Li₆La₂C₂SeS (space group Cm) by PBE → energy relative to the composition-weighted average of Li₃LaCS and Li₃LaCSe in their P3m1 forms 2.756 meV per atom
WC-type niobium nitride, neutral interstitial nitrogen (Nᵢ), Nb-rich limit, 54-atom supercell by PBE → E_f 6.34 eV
WMoS₂Te₂ (space group P-6m2), sulfur-site chlorine (Cl_S), 1/8 substitution by rev-vdW-DF2 (remark: doubtful) → total magnetic moment per cell 0.115 μB, largest on-site spin moment 0.038 μB
Sc₂Pt₃Si₂(010) slab (space group Pbam), 8.7-Å-thick slab by vdW-DF-cx → density of states within about 0.2 eV of the Fermi energy 0.497 states/eV per atom
Y₄O₄BrCl₃ (space group I4mm) by PBE (remark: doubtful) → direction-averaged hole mass mh (harmonic mean) 1.171 m₀
In₂GaPAs₂ (space group I-4m2) by HSE06 → computed band gap 0.64 eV
Janus SnSSe, freestanding sheet, 2 monolayers by r²SCAN+rVV10 (remark: doubtful) → electron affinity χ 5.58 eV
CoPt₂NiSi₄ (space group Pm), neutral cobalt-on-platinum antisite (Co_Pt) (next to 2 Co, 2 Pt and 6 Si), 32 atoms per supercell by r2SCAN → average displacement of first-nearest-neighbor atoms away from the defect site -0.072 Å, largest host-atom relaxation distance 0.147 Å
CdSnO₃ (cadmium metastannate) (space group C2/m) by PBE → computed maximum bandgap in the neighbourhood of the Fermi energy 0.718 eV, computed HOMO-LUMO gap 0.718 eV [measured: CdSnO3 (Pnma): band gap 3.0 eV (powder)]
PbCdSeTe (space group R3m), (11-20) surface, 4.3 Å film by rev-vdW-DF2 → VBM depth below vacuum 5.21 eV
CuGa₂SiN₄ (space group P-6m2), neutral silicon monovacancy (V_Si), 32 atoms per supercell by PBEsol (remark: doubtful) → density of states within about 0.4 eV of the Fermi energy 0.392 states/eV per atom
Cs3HF2 (space group Immm), (001) surface, 12.8 Å film by SevenNet-l3i5 (machine-learned potential) → E_surf 0.22 J/m2